Calculated properties

S3 Se1 Ti1 W1 (space group P3m1), at a pressure of 6 GPa
functional: GFN1-xTB (tight binding)
density of states within about 0.2 eV of the Fermi level: 0.538 states/eV per atom

NiAs-type FeO, +1.5% axial strain in the [11-20] direction
functional: DFT (PBE)
volume: 9.7 Å³/atom
measured: unstrained FeO (R-3m): volume 10.05 Å³/atom (10 K, diffraction)

Al1 Cu2 In1 O4 (space group P-3m1), constrained to the Cu2InGaO4 lattice
functional: WC
calculated smallest direct gap: 1.118 eV

InI, sheet
functional: DFT (PBEsol)
lattice constant a: 4.781 Å
mean distance to the nearest neighbour: 3.167 Å
height between the outermost atoms: 3.467 Å

Co1 Ge1 Ni1 Si1 (space group Pmn21)
functional: DFT-LDA
volume: 12.0 Å³/atom

Fe1 Se4 Ta1 (space group P-6m2)
functional: DFT (PBE)
density of states within about 0.2 eV of the Fermi level: 0.676 states/eV per atom
spin polarisation near the Fermi level: -12.68 %
largest spin moment on one atom: 1.683 μB

Cu4 In3 Sn1 (space group Pmm2)
functional: PET-OMat-S (machine-learned potential)
lowest optical phonon at the zone centre (negative if imaginary): 46.50 cm⁻¹

Bi1 Cl1 Te1 (space group P63mc), +3% (0001) biaxial strain
functional: PBEsol+D3(BJ)
calculated smallest direct gap: 0.945 eV
measured: Bi1 Cl1 Te1 (P63mc): band gap 0.77 eV (an absorption edge that doping may raise slightly, at 5 K, by infrared transmission, on thin flakes)

Nb3 Ta1 (space group Fm-3m), +1% (001) biaxial strain
functional: PW91
density of states within about 0.2 eV of the Fermi level: 1.474 states/eV per atom
mean Fermi velocity: 5.252 10⁵ m/s

RbLiTa2O6 (space group R32)
functional: DFT (PBEsol)
lattice constant a: 5.576 Å
lattice constant c: 13.82 Å
density: 7.364 g/cm³
mean distance to the nearest neighbour: 2.109 Å
shortest distance from Rb to its first shell of neighbours: 2.692 Å
longest distance from Rb to its first shell of neighbours: 2.884 Å

Cu1 In5 S4 Se4 (space group Cmm2), uniaxially strained by -4.5% along [010], zero transverse strain
functional: DFT (PBE)
calculated band gap: 0.16 eV
measured: Cu1 In5 S4 Se4 (phase not stated): band gap 1.3 eV (film, spray-pyrolysed)

O4 Si1 Ti1 (space group P-421m)
functional: mBJ
remark: doubtful
mean electron effective mass: 2.80 m_e

As1 P1 Ta2 (space group Imm2), -1% (001) biaxial strain
functional: r2SCAN meta-GGA
lattice constant a: 3.331 Å
lattice constant b: 3.368 Å
lattice constant c: 11.69 Å
density: 11.85 g/cm³
mean distance to the nearest neighbour: 2.541 Å
shortest distance from As to its first shell of neighbours: 2.587 Å

Sc3In2N5 (space group C2/m)
functional: DFT (PBEsol)
lattice constant a: 10.58 Å
lattice constant b: 3.232 Å
lattice constant c: 7.885 Å
density: 6.139 g/cm³
mean distance to the nearest neighbour: 2.235 Å
β of the conventional cell: 119.4 °

Br6 Sc1 V1 (space group P-31m)
functional: rVV10
lattice constant a: 6.526 Å
lattice constant c: 6.391 Å
density: 4.053 g/cm³
mean distance to the nearest neighbour: 2.586 Å
shortest distance from V to its first shell of neighbours: 2.574 Å
longest distance from V to its first shell of neighbours: 2.574 Å

Al1 In1 (space group R-3m), at a pressure of 2 GPa
functional: DFT (PBEsol)
volume: 20.4 Å³/atom